First-principles data

Zr₁₁VO₂₄ (space group Pmm2), +3% biaxial strain in the (001) plane
functional: HSEsol
maximum local spin moment: 0.775 μ_B

CuCrS₂ (copper chromium disulfide) (space group R3m)
functional: hybrid DFT (HSE06)
computed energy band gap: 1.11 eV
experiment: CuCrS2 (R3m): band gap = 0.83 eV (nanostructure, UV-vis-NIR absorption)

ZrS₂ (zirconium disulfide), nanosheet, -1.5% uniaxial strain along a shortest lattice vector
functional: DFT (r2SCAN)
E_vac − E_CBM: 5.28 eV

NiFe (space group Pm-3m)
functional: DFT-PBEsol
volume per atom: 11.0 Å³ per atom
experiment: NiFe (P4/mmm): volume = 11.49 Å³/atom (diffraction)

Li₂SrGeS₄ (space group I-42m), +1.6% biaxial strain in the (001) plane, other dimensions held
functional: DFT (LDA)
minimum optical phonon frequency ω_min at the Γ point (imaginary modes negative): 103.2 cm⁻¹
direction-averaged optical dielectric constant: 5.239
n_avg (long-wavelength limit, mean over directions): 2.289

ordered Hf₀.₅Zr₀.₅O₂ (space group I4₁/a), +2% biaxial strain in the (001) plane
functional: DFT (r2SCAN)
lattice parameter a: 5.167 Å
unit-cell parameter c: 10.32 Å
density ρ: 8.040 g/cm3
mean nearest-neighbor separation: 2.068 Å
minimum first-shell coordination distance d_min of Hf: 2.060 Å
longest center-to-vertex distance in the Hf coordination polyhedron: 2.060 Å

La₃AlO₆ (space group R-3)
functional: DFT-PBE
conduction-band effective mass: 1.92 m_0

γ-SnF2 (space group P41212), +2% biaxial strain in the (001) plane
functional: DFT-PBEsol
minimum optical phonon frequency ω_min at the Γ point (imaginary modes negative): 42.86 cm⁻¹
direction-averaged optical dielectric constant: 3.585
n_avg (long-wavelength limit, mean over directions): 1.893
optical anisotropy Δn (n_e − n_o): 0.006

PbZn₂SeTe₂ (space group Cm)
functional: DFT (r2SCAN)
conduction-band effective mass: 0.44 m_0

KScPb₂O₆ (space group Amm2)
functional: DFT (r2SCAN)
computed energy band gap: 0.00 eV

Mg7ZnO8 (space group Cmmm), -1.5% uniaxial strain along [100]
functional: rigid-ion Morse (force field)
energy relative to the unstrained structure: 1.785 meV/atom
stress along the uniaxial loading direction (positive for tension): -4.068 GPa

Cs₂HgInBr₆ (space group P4/mmm)
functional: DFT-PBEsol
density ρ: 5.053 g/cm3
mean nearest-neighbor separation: 2.968 Å
lattice parameter a: 5.555 Å
unit-cell parameter c: 11.29 Å
mean distance between the mercury site and the 6 closest atoms: 2.835 Å

Si₂CO₂ (space group I-4m2)
functional: r2SCANh
computed minimum direct band gap: 4.079 eV

hexagonal indium nitride, +0.75% shear strain between [11-20] and [0001]
functional: GFN1-xTB (tight binding)
energy relative to the unstrained structure: 0.070 meV/atom
shear stress: 0.173 GPa

melilite-type Sr2MgSi2O7 (space group P-421m), on the lattice of Sr2MgGe2O7
functional: HSE03
computed energy band gap: 5.66 eV
experiment: unstrained Sr2MgSi2O7 (P-421m): optical gap = 7.0 eV (roughly, between 10 K and room temperature, from the excitation spectra of Eu²⁺)

Ge (germanium) (space group Cmcm)
functional: GFN1-xTB (tight binding)
volume per atom: 26.0 Å³ per atom
experiment: Ge (Fd-3m): volume = 22.63 Å³/atom (diffraction)

Li₂MnCoAs₂ (space group P-4m2), -0.8% uniaxial strain along [100]
functional: MACE-MPA-0 (machine-learned potential)
energy relative to the unstrained structure: 0.274 meV/atom
stress along the uniaxial loading direction (positive for tension): -0.731 GPa

CaCdF₄ (space group P4/mmm)
functional: DFT-PBE
E_f: -3.05 eV/atom

ceria (CeO₂), +2% biaxial strain in the (111) plane, other dimensions held
functional: MS2
remark: doubtful
conduction-band effective mass: 3.72 m_0

Hf₂ZrS₄Se₂, nanosheet, +3.2% uniaxial strain along a shortest lattice vector, other dimensions held
functional: HSE06@PBE
E_vac − E_CBM: 4.59 eV

CuAc₄HgGe₂ (space group R-3m)
functional: PET-OMat-S (machine-learned potential)
bulk modulus B_0: 49 GPa

CoNiGeSi (space group Pmn21), -1.2% biaxial strain in the (001) plane
functional: DFT-PBE
volume per atom: 12.5 Å³ per atom

ordered Si₀.₁₂₅Ge₀.₈₇₅ (space group P-43m), -1.6% biaxial strain in the (111) plane
functional: DFT (LDA)
remark: without LO-TO splitting
highest phonon wavenumber at q = 0 (without LO–TO splitting): 403 cm⁻¹

Gd₂Au₂GaP (space group P-6m2), at 8 GPa
functional: DFT-PBEsol
volume per atom: 19.0 Å³ per atom

Ca2HfZrS6 (space group R3), at 4 GPa
functional: DFT-PBE
lattice parameter a: 6.682 Å
unit-cell parameter c: 17.60 Å
density ρ: 3.970 g/cm3
mean nearest-neighbor separation: 2.567 Å
minimum first-shell coordination distance d_min of Ca: 2.674 Å
longest center-to-vertex distance in the Ca coordination polyhedron: 2.849 Å

LuAgV₄O₁₂ (space group P-1), +0.5% biaxial strain in the (001) plane
functional: DFT-PBEsol
energy relative to the unstrained structure: 0.207 meV/atom
mean in-plane stress (negative in compression): 0.449 GPa

BN (boron nitride), nanosheet, +2.4% uniaxial strain along a shortest lattice vector, other dimensions held
functional: Tersoff (force field)
energy relative to the unstrained structure: 13.04 meV/atom
uniaxial stress as force per unit width (positive for tension): 6.339 N/m

In (indium) (space group Fm-3m)
functional: DFT-PBEsol
volume per atom: 25.2 Å³ per atom
experiment: In (I4/mmm): volume = 26.02 Å³/atom (diffraction)

Co7Ir3 (space group P3m1)
functional: DFT-PBEsol
magnetic moment: 1.32 μ_B/atom

orthorhombic iron tetraboride
functional: RPBE
computed energy band gap: 0.00 eV
experiment: band gap = 0 eV (a metal, no gap)

Na2AgI3 (space group P-3m1)
functional: DFT (r2SCAN)
density ρ: 4.651 g/cm3
mean nearest-neighbor separation: 3.149 Å
lattice parameter a: 4.485 Å
unit-cell parameter c: 10.96 Å
mean distance between the sodium site and the 6 closest atoms: 3.208 Å

CdSnO₃ (cadmium metastannate) (space group C2/m)
functional: DFT-PBEsol
E_f: -1.41 eV/atom